tetragonal Ba3Sn2 (#96), uniaxial [001] strain of -1% / DFT-LDA / volume 36.6 Å³/atom
tetragonal CoCuAl2 (#123), under 2.5 GPa / EAM (force field) / volume 13.1 Å³/atom
In (Fm-3m) / GGA-PBEsol / volume 25.2 Å³/atom; vs lab value: In (I4/mmm): volume = 26.14 Å³/atom (diffraction)
Mo4CrNiP6 (C2/m) / GGA-PBE / volume 14.1 Å³/atom
tetragonal Cs2HgO2 (#139), (001) plane strained biaxially by +2% / GGA-PBEsol / volume 29.2 Å³/atom; vs lab value: unstrained Cs2HgO2 (I4/mmm): volume = 27.46 Å³/atom (diffraction)
tetragonal Al5P3As2 (#119) / revPBE / volume 22.4 Å³/atom
L12 Ni3Si / GGA-PBE / volume 10.8 Å³/atom
monoclinic GaAl5P2Sb4 (#8) / GGA-PBEsol / volume 26.0 Å³/atom